Q: What does rev-vdW-DF2 give for GeTiO4 [#150] (remark: doubtful: it includes the strain energy of another functional's geometry)?
A: The ΔEf is -2.33 eV per atom.

Task: estimate the r2SCAN+rVV10 result for WMoTe4 [P-6m2] (remark: doubtful: it includes the strain energy of another functional's geometry).
Answer: ΔEf -0.18 eV per atom

Task: estimate the PBE result for Al2CuTi [#44] (+1.5% strain applied along the [010] axis).
Answer: volume 15.2 A^3/atom

Task: estimate the PBE result for Ni2Nd2Mg [#127] (remark: 4f levels left out).
Answer: theoretical band gap on the k-point mesh, which may exceed the true gap (0 if below 0.1 eV) 0.00 eV

Task: estimate the PBE result for Sc2GaBN4 [#6] (keeping the GaAl2BN4 lattice).
Answer: hole effective mass mh* harmonically averaged over directions 1.337 m_e

Task: estimate the r2SCAN result for Ni8Co3FeO16 [#160].
Answer: net spin moment 0.18 μB per atom

Q: What does r2SCAN give for PdAuMn2 [#47]?
A: The volume is 15.5 A^3/atom.

Task: estimate the PET-OMAD-S (machine-learned potential) result for AlRu2Ta [#123].
Answer: volume 14.3 A^3/atom

Q: What does PBE give for PbCd2 [#194] (P = 6 GPa)?
A: The volume is 23.8 A^3/atom.

Q: What does PBEsol give for ordered W0.75Mo0.25O3 [#123] ((001)-plane biaxial strain: +1%, cell clamped out of plane)?
A: The total energy per atom referenced to zero strain is 4.961 meV per atom and the mean in-plane normal stress in the tension-positive convention is 6.420 GPa.

Q: What does r2SCAN give for AgRbO [#139]?
A: The theoretical band gap Eg is 1.75 eV.

Q: What does r2SCAN+D3(BJ) give for a sheet of Bi2Se3?
A: The valence band maximum below the vacuum level is 5.81 eV.

Q: What does PET-OMAD-S (machine-learned potential) give for trigonal Te [#152] (remark: without LO-TO splitting)?
A: The highest Γ-point phonon frequency is 130 1/cm.
Measurements on Te (P3121) find a highest zone-centre phonon of 141.2 cm⁻¹ (powder, Raman).

Q: What does PBEsol give for NbTaO5 [#26] (+1.2% (010) biaxial strain)?
A: The lowest zone-center optical phonon frequency (negative if imaginary) is 43.55 1/cm, the mean clamped-ion dielectric constant is 4.189 and the long-wavelength index of refraction (isotropic average) is 2.047.

Q: What does PBEsol give for Ni5PtFeMn [#47]?
A: The net spin moment is 1.20 μB per atom.

Task: estimate the PW91 result for Cu2Mn2AsSb [P4mm] (remark: not the ground state; doubtful: it includes the strain energy of another functional's geometry).
Answer: ΔEf 0.12 eV per atom